Compound	Symmetry	System	expt.	Theory	Remark	Result
W2MoS5Se	-	sheet	-	WC	-	computed width of the largest electronic gap close to E<sub>F</sub> 1.690 eV; computed highest occupied to lowest unoccupied eigenvalue gap 1.690 eV
ZrMo<sub>2</sub>N<sub>3</sub>	P6<sub>3</sub>22, hexagonal	-	-	LDA	-	volume per atom 10 Å3/atom
alpha-germanium selenide	Pnma, orthorhombic	isolated sheet, 2-layer stack	GeSe (orthorhombic layered, Pnma): ionisation energy = 5.48 eV (XPS)	rev-vdW-DF2	-	ionization energy 4.7 eV
K2MgMnF6	C2/m	(110) surface, 12.4 Å film	-	PBE	-	net magnetization 0.5 Bohr magnetons per atom
Nb<sub>4</sub>SiTe<sub>4</sub>	Pbam, orthorhombic	isolated sheet, 1-layer slab	-	optB88-vdW	doubtful: the gap is so narrow that the bands may be crossed or inverted	computed direct band gap 0.078 eV
trigonal BaSi2	P-3m1	La substituting for Ba, 1 in 9	-	LDA	-	density of states within about 0.4 eV of the Fermi energy 0.360 states/eV per atom
MoReS<sub>3</sub>Se	Pm, monoclinic	Cl<sub>S</sub> defect (site 3 of 6), doped with 16.7% chlorine	-	PBE+D3(BJ)	-	lattice constant a 5.449 Å; b 3.123 Å; lattice parameter c 12.75 Å; ⟨d⟩ from the doped site to its 3 NNs 2.726 Å; change in average atomic volume 2.491 %
ordered In<sub>0.5</sub>Ga<sub>0.5</sub>Sb (11-20)	P3m1, trigonal	6.7 Å slab	-	LDA	-	ionization energy 5.0 eV